TaZn2 in Fd-3m, -1% uniaxial strain along [111] by GGA-PBE → lattice parameter along the a axis 7.087 Å, D_calc 11.64 g/cm³, average distance from each atom to its closest neighbor 2.639 Å, minimum first-shell distance around Zn 2.495 Å, maximum distance from Zn to its first-shell neighbors 2.516 Å, ⟨ε_⊥⟩ 0.255 %
AgBiNCl in R3m, #160 by rev-vdW-DF2 → E_form 0.08 eV per atom
In2GaBSb4 in Pm, #6 by LDA → calculated E_g 0.00 eV
NbP (niobium monophosphide) in I41md, #109, +0.75% biaxial strain in the (001) plane by GGA-PBEsol → lattice parameter along the a axis 3.344 Å, lattice constant c 11.20 Å, D_calc 6.569 g/cm³, average distance from each atom to its closest neighbor 2.521 Å, minimum first-shell distance around P 2.521 Å, maximum distance from P to its first-shell neighbors 2.535 Å [experimental value: unstrained NbP (tetragonal, I41md): density = 6.5 g/cm³ (298 K); unstrained NbP (β, I41md): a = 3.34, c = 11.408 Å]
monoclinic hafnium(IV) oxide in P21/c, #14, +1.5% biaxial strain in the (001) plane, other dimensions held by PET-MAD-S 1.6+D3(BJ) (machine-learned potential) → strain energy 8.692 meV atom⁻¹, average in-plane stress (tensile positive) 7.836 GPa
rutile tungsten(IV) oxide by revPBE → calculated E_g 0.00 eV
Ni3GeSi2 in Pm, #6, +1% uniaxial strain along [001] by LDA → average volume per atom 11.5 Å3/atom
HfTi2Ta3N6 in Pmm2, #25, +1.5% uniaxial strain along [001] by GGA-PBE → average volume per atom 10.6 Å3/atom
Li2O in Fm-3m, +1% biaxial strain in the (111) plane by PET-MAD-S 1.6 (machine-learned potential) → average volume per atom 8.1 Å3/atom [experimental value: unstrained Li2O (Fm-3m): volume = 8.19 Å³/atom (diffraction)]
SnGe2C in P3m1, #156 by vdW-DF → N(E) within ~0.2 eV of E_F 0.459 states/eV per atom, mean carrier speed at the Fermi energy 5.605 10⁵ m/s, C11 130.1 GPa, C12 43.53 GPa, C13 4.43 GPa, C33 40.64 GPa
Y3AlN4 in R-3m, #166 by SevenNet-0 (machine-learned potential) → Hill-averaged shear modulus G_H 74.14 GPa, E_VRH 194.6 GPa, C11 261.6 GPa, C12 137.7 GPa, C13 114.3 GPa, C33 298.6 GPa
Sr2NF (strontium nitride fluoride) in R-3m, #166 by optB88-vdW → Hill-averaged shear modulus G_H 40.55 GPa, E_VRH 100.2 GPa, C11 134.5 GPa, C12 35.21 GPa, C13 35.47 GPa
WNb2CrN4 in P-3m1, #164 by r²SCAN (remark: not the ground state) → magnetic moment 0.38 μB/atom
Ga2AlAs2Bi in I-4m2, #119, on the lattice of Ga2AlAs2Sb by PET-MAD-S 1.6 (machine-learned potential) → C44 50.04 GPa, Poisson's ratio from the Hill-averaged bulk and shear moduli 0.268, longitudinal sound speed in the polycrystalline material 4.436 km/s, shear sound speed (polycrystalline) 2.497 km/s, Debye temperature (elastic) 283.6 K
Sn4P3 in R-3m by optB88-vdW (remark: doubtful) → N(E) within ~0.2 eV of E_F 0.316 states/eV per atom
fct iron platinum by WC (remark: doubtful: it includes the strain energy of another functional's geometry) → E_form -0.22 eV per atom [experimental value: formation enthalpy = -45.9 kJ/mol, or -0.238 eV per atom (give or take 0.02)]
Ga2AlP2As in P3m1, at 6 GPa by GGA-PBEsol → lattice parameter along the a axis 3.817 Å, lattice constant c 9.364 Å, D_calc 4.262 g/cm³, average distance from each atom to its closest neighbor 2.324 Å, minimum first-shell distance around As 2.367 Å, maximum distance from As to its first-shell neighbors 2.393 Å
Hf3Ge3N8 in C2, #5 by PET-MAD-S 1.6 (machine-learned potential) → bulk modulus K 149 GPa
LuAlO3 (lutetium orthoaluminate) in R3c, #161, +0.8% biaxial strain in the (0001) plane by GGA-PBEsol → ε(0) 21.2 [experimental value: LuAlO3 (hexagonal): static permittivity = 10 (film, accumulation capacitance)]
Ge2TiSnO6 in P4mm by MACE-MPA-0 (machine-learned potential) → average volume per atom 13.9 Å3/atom
MgCoAu in Amm2 by SevenNet-0 (machine-learned potential) → average volume per atom 15.7 Å3/atom
RuCoCu4Al6 in P2/m, #10 by SevenNet-0 (machine-learned potential) → lowest Γ-point phonon frequency excluding acoustic modes (imaginary reported as negative) -59.58 1/cm
K5AgS3 in P-62m, #189, -3% biaxial strain in the (0001) plane by LDA → average volume per atom 27.9 Å3/atom
Cd3SSe2 in R3, #146, +2% biaxial strain in the (0001) plane by HSE06@PBE → calculated E_g 1.48 eV